{"formula": "AgAuS", "sg": "Pnma", "xc": "r2SCAN+rVV10", "formation energy per atom [eV per atom]": -0.10}
{"formula": "trigonal AgBiSnSe₃", "sg": "P3m1", "xc": "HSE06 with spin-orbit coupling", "calculated electronic band gap [eV]": 0.00}
{"formula": "monoclinic Li₂CoRhS₄", "sg": "C2/c", "xc": "HSE06", "calculated electronic band gap [eV]": 1.95}
{"formula": "monoclinic Si₄As₂S₁₁", "sg": "Cm", "xc": "r²SCAN", "calculated electronic band gap [eV]": 2.46}
{"formula": "orthorhombic Ti₂FeB₂", "sg": "Cmmm", "xc": "r²SCAN", "magnetic moment [μB/atom]": 0.00}
{"formula": "orthorhombic Ba₂Al₃Si", "sg": "Pmm2", "xc": "r²SCAN", "formation energy per atom [eV per atom]": -0.37}
{"formula": "BaSnF6", "sg": "R-3", "xc": "r²SCAN", "density ρ [g/cm³]": 5.26, "E_coh per atom [eV per atom]": 4.69}
{"formula": "cementite-type Pd₃P", "xc": "r²SCAN", "cell volume per atom [Å^3/atom]": 14.7, "lab value": "volume 14.35 Å³/atom (diffraction)"}
{"formula": "hexagonal LuNiPb", "sg": "P6̄2m", "xc": "r²SCAN", "density ρ [g/cm³]": 12.34, "energy above the lowest-energy combination of other phases [meV per atom]": -5, "E_coh per atom [eV per atom]": 4.37, "total density of states (TDOS) at EF [per eV per atom]": 0.34}
{"formula": "cubic NdTl", "sg": "Pm3̄m", "xc": "r²SCAN", "formation energy per atom [eV per atom]": -0.51}
{"formula": "monoclinic LiTi₃O₂N₂", "sg": "C2/m", "xc": "r²SCAN", "formation energy per atom [eV per atom]": -2.40}
{"formula": "YBiO2Br2", "sg": "P4mm", "xc": "r2SCAN+rVV10", "cell volume per atom [Å^3/atom]": 20.4}
{"formula": "hexagonal EuBeSiO₄", "sg": "P6₃", "xc": "r²SCAN", "formation energy per atom [eV per atom]": -3.14}
{"formula": "hexagonal TaMoN₂", "sg": "P6₃/mmc", "xc": "PBE", "formation energy per atom [eV per atom]": -0.74}
{"formula": "AgNbO3", "sg": "R3c", "xc": "r2SCANh", "calculated minimum direct band gap [eV]": 3.40, "density ρ [g/cm³]": 6.77, "energy above the lowest-energy combination of other phases [meV per atom]": 10, "lab value": "AgNbO3 (Pbcm): band gap 2.8 eV (polycrystal, UV-vis absorption); AgNbO3 (phase not stated): density 6.8 g/cm³ (theoretical (X-ray) density)"}
{"formula": "LiGa2S2Br", "sg": "P3m1", "xc": "r²SCAN", "energy per unit area required to peel a layer from the bulk [meV/Å²]": 15.1}
{"formula": "orthorhombic NaVCl₃", "sg": "Pnma", "xc": "r2SCAN+rVV10", "cell volume per atom [Å^3/atom]": 20.5}
{"formula": "orthorhombic Pt₈Si₃", "sg": "Cmmm", "xc": "r²SCAN", "magnetic moment [μB/atom]": 0.00}
{"formula": "tetragonal Ca₂CuO₂F₂", "sg": "I4/mmm", "xc": "r²SCAN", "maximum on-site magnetic moment [Bohr magnetons]": 0.48, "μ0M [T]": 0.00, "energy of the lowest non-ferromagnetic order relative to the ferromagnetic state [meV per magnetic atom]": -45}
{"formula": "orthorhombic BaAuRuO₅", "sg": "Imma", "xc": "r²SCAN", "maximum on-site magnetic moment [Bohr magnetons]": 1.47, "μ0M [T]": 0.00, "energy of the lowest non-ferromagnetic order relative to the ferromagnetic state [meV per magnetic atom]": -29}
{"formula": "monoclinic Mg₄Mn₅(AsO₄)₆", "sg": "Pc", "xc": "r2SCAN+U", "remark": "the magnetic order is undecided", "magnetic moment [μB/atom]": 0.13}
{"formula": "Rb2ZnMn2S4", "sg": "P42/nnm", "xc": "a study of an altermagnet's splitting in HSE06 (with r2SCAN's k-mesh correction)", "HSE06 mean altermagnetic band splitting [eV]": 0.091}
{"formula": "AgAl2Cl8", "sg": "C2/m", "xc": "r2SCAN+rVV10", "remark": "the magnetic order is undecided", "maximum on-site magnetic moment [Bohr magnetons]": 0.38, "μ0M [T]": 0.00, "energy of the lowest non-ferromagnetic order relative to the ferromagnetic state [meV per magnetic atom]": -1}
{"formula": "hexagonal BaCa₂Zn₃Si₃", "sg": "P6̄m2", "xc": "r²SCAN", "cell volume per atom [Å^3/atom]": 23.1}
{"formula": "cubic Ba₂AlUO₆", "sg": "Fm3̄m", "xc": "r2SCAN+U", "maximum on-site magnetic moment [Bohr magnetons]": 0.89, "μ0M [T]": 0.00, "energy of the lowest non-ferromagnetic order relative to the ferromagnetic state [meV per magnetic atom]": -1}
{"formula": "orthorhombic barium digermanide", "sg": "Cmmm", "xc": "r²SCAN", "formation energy per atom [eV per atom]": -0.57}
{"formula": "Hg3Te2I2", "sg": "I213", "xc": "r2SCAN with spin-orbit coupling", "r2SCAN spin splitting at the valence band maximum [meV]": 39, "r²SCAN spin-splitting energy ΔE at the CBM [meV]": 1, "valley splitting Δv of the valence band edge at the r²SCAN level [meV]": 39}
{"formula": "triclinic K₁₁Cd₂Sb₅", "sg": "P1̄", "xc": "r2SCAN+rVV10", "cell volume per atom [Å^3/atom]": 37.9}
{"formula": "monoclinic La₂Cd₉Bi₈", "sg": "Pm", "xc": "r²SCAN", "density ρ [g/cm³]": 7.85, "energy above the lowest-energy combination of other phases [meV per atom]": 60, "E_coh per atom [eV per atom]": 2.11, "total density of states (TDOS) at EF [per eV per atom]": 0.10}
{"formula": "tetragonal MnPt₂Zn", "sg": "P4/mmm", "xc": "r²SCAN", "density ρ [g/cm³]": 14.59, "energy above the lowest-energy combination of other phases [meV per atom]": 23, "E_coh per atom [eV per atom]": 4.69, "total density of states (TDOS) at EF [per eV per atom]": 0.27}
{"formula": "Ti3Ni7Al5", "sg": "R3m", "xc": "PBE", "bulk modulus K [GPa]": 148}
{"formula": "triclinic KCuF₅", "sg": "P1̄", "xc": "r²SCAN", "magnetic moment [μB/atom]": 0.00}